crystal  symmetry  system  theory  remark  result  experiment
LiMnZrS<sub>4</sub>  Imma  -  r²SCAN  -  magnetic moment 0.57 μB per atom  -
D023 MnPd<sub>3</sub>  -  +2% biaxial strain in the (100) plane  MGGAC  -  density of states within about 0.2 eV of the Fermi energy 0.661 states/eV per atom; spin polarisation near the Fermi level -31.51 %; largest local magnetic moment (spin contribution) 4.256 μB  unstrained MnPd3 (tetragonal, I4/mmm): ordered moment 4.1 μB (for Mn, 77 K)
In4AlAsSb4  R3m  -  PET-OMat-S (machine-learned potential)  -  volume per atom 33.8 Å3/atom  -
CuB2SiO6  R-3  -  r²SCAN  -  density of states within about 0.2 eV of the Fermi energy 0.506 states/eV per atom; spin polarisation near the Fermi level -100 %; largest local magnetic moment (spin contribution) 0.707 μB  -
LaSO  Cmce  -  r²SCAN  -  unit-cell edge length a 13.25 angstrom; b-axis lattice constant 5.945 angstrom; c-axis lattice parameter 5.940 angstrom; ρ<sub>calc</sub> 5.310 g/cm3; average nearest-neighbour interatomic distance 2.289 angstrom  a = 13.215, b = 5.943, c = 5.938 Å (diffraction, on the paper's own axes)
Na<sub>2</sub>Li<sub>2</sub>MgZnTe<sub>4</sub>  Cm  +2.4% uniaxial strain along [010]  HSE  -  unit-cell edge length a 17.11 angstrom; b-axis lattice constant 4.643 angstrom; c-axis lattice parameter 7.806 angstrom; ρ<sub>calc</sub> 3.967 g/cm3; average nearest-neighbour interatomic distance 2.803 angstrom; shortest Na–neighbor distance in the first coordination shell 3.112 angstrom  -
ordered FeIn<sub>0.2</sub>Al<sub>0.8</sub>  P4/mmm  -  BLYP  -  magnetic moment 0.50 μB per atom  -
Hf<sub>4</sub>FeCuP<sub>2</sub>  Pm  +3% uniaxial strain along [001]  PBEsol+DMFT  -  maximum PM-phase persistent d-shell moment 0.387 μB; largest instantaneous d-electron local moment 1.770 μB; effective mass enhancement 1.186  -
Sn<sub>3</sub>Ge<sub>3</sub>STe<sub>5</sub>  Cm  -  PET-OMAD-S (machine-learned potential)  -  B<sub>0</sub> 35 GPa  -
Tl<sub>2</sub>MnSiTe<sub>4</sub>  I-42m  -  r²SCAN  doubtful  orientationally averaged effective hole mass (harmonic average) 1.132 m0  -
ScMn<sub>2</sub>In<sub>4</sub>  I4/mmm  -  HSE  -  volume per atom 21.8 Å3/atom  -
SrAuSn<sub>2</sub>  Cmcm  -2% uniaxial strain along [100]  GGA-PBEsol  -  volume per atom 26.7 Å3/atom  -
ordered Zr<sub>0.5</sub>Ti<sub>0.5</sub>Co  Fm-3m  -2.4% biaxial strain in the (111) plane, other dimensions held  r²SCAN  -  magnetic moment 0.47 μB per atom  -
TlICl6  R-3m  -  HSE  -  calculated direct band gap 2.889 eV  -
Cd4Hg2SeSTe4  C222, #21  -0.5% biaxial strain in the (001) plane  GAM  -  elastic strain energy 0.308 meV per atom; half-trace of the in-plane stress tensor (compression negative) -0.175 GPa  -
Ca<sub>3</sub>STe<sub>2</sub>  P-3m1  -  DFT-LDA  -  volume per atom 27.2 Å3/atom  -
Ba<sub>2</sub>BiAsO<sub>2</sub>Te<sub>3</sub>  Cm  -  r²SCAN  -  volume per atom 29.5 Å3/atom  -
Hf2Ge  I4/mcm  -3% uniaxial strain along [110]  HSE  doubtful  density of states within about 0.2 eV of the Fermi energy 0.355 states/eV per atom  -
CoCu  P-3m1  at 15 GPa  rSCAN  -  magnetic moment 0.88 μB per atom  -
HfV2NiSi4  Pm  -  MACE-MPA-0 (machine-learned potential)  without LO-TO splitting  highest Γ-point phonon frequency 397 1/cm  -
FeSe  P6<sub>3</sub>/mmc  -  r²SCAN  doubtful: it relaxed to a cell whose proportions differ from the given one's by over 8%  density of states within about 0.2 eV of the Fermi energy 1.363 states/eV per atom; mean Fermi speed 1.194 10⁵ m/s; spin polarisation near the Fermi level -91.21 %; largest local magnetic moment (spin contribution) 3.549 μB  -
Ru<sub>2</sub>V<sub>2</sub>CN<sub>3</sub>  Cmmm  -  PBEsol+DMFT  -  maximum PM-phase persistent d-shell moment 0.174 μB; largest instantaneous d-electron local moment 1.653 μB; effective mass enhancement 1.238  -
Mg2RuH6  Fm-3m  at 3 GPa  r2SCAN-L  -  volume per atom 7.6 Å3/atom  -
Ti<sub>2</sub>Cr<sub>2</sub>N<sub>3</sub>  I4/mmm  -  GGA-PBEsol  -  density of states within about 0.2 eV of the Fermi energy 0.580 states/eV per atom  -
C14 YOs2  P63/mmc  +1.2% biaxial strain in the (0001) plane  GGA-PBEsol  -  volume per atom 17.7 Å3/atom  -
K<sub>2</sub>GeBr<sub>4</sub>  I4/mmm  -  r²SCAN  -  orientationally averaged effective hole mass (harmonic average) 0.156 m0; Hill shear modulus 8.33 GPa; VRH Young's modulus 21.78 GPa; elastic stiffness c11 43.89 GPa; elastic stiffness c12 4.79 GPa  -
MnZnCd<sub>2</sub>In<sub>3</sub>  C2/m  -  GGA-PBEsol  -  volume per atom 21.2 Å3/atom  -
CaNiSi<sub>2</sub>  Cmmm  -  PET-OMat-S (machine-learned potential)  -  volume per atom 16.9 Å3/atom  -
Ga<sub>2</sub>In<sub>2</sub>Se<sub>3</sub>Te<sub>3</sub>  P2/m  -  r2SCAN+D3(BJ)  -  ρ<sub>calc</sub> 6.107 g/cm3; average nearest-neighbour interatomic distance 2.625 angstrom; unit-cell edge length a 7.098 angstrom; b-axis lattice constant 3.892 angstrom; c-axis lattice parameter 9.863 angstrom; β (conventional cell) 99.34 deg  -
Rb<sub>3</sub>CoH<sub>6</sub>  Fm-3m  +2.4% biaxial strain in the (111) plane  HSE  -  unit-cell edge length a 8.635 angstrom; ρ<sub>calc</sub> 3.319 g/cm3; average nearest-neighbour interatomic distance 1.974 angstrom; shortest H–neighbor distance in the first coordination shell 1.571 angstrom; largest H–ligand distance in the first coordination shell 1.571 angstrom; strain component in the direction normal to (111) -1.574 %  -
Fe<sub>8</sub>GaP<sub>4</sub>  I4/m  -  MACE-MPA-0 (machine-learned potential)  -  Hill shear modulus 59.98 GPa; VRH Young's modulus 156.5 GPa; elastic stiffness c11 193.5 GPa; elastic stiffness c12 90.64 GPa; elastic stiffness c13 104.8 GPa; elastic stiffness c33 215.7 GPa  -
Ca<sub>3</sub>CdNb<sub>2</sub>O<sub>9</sub>  P-3m1  on the lattice of Ca3FeNb2O9  HSE  -  calculated direct band gap 4.337 eV  -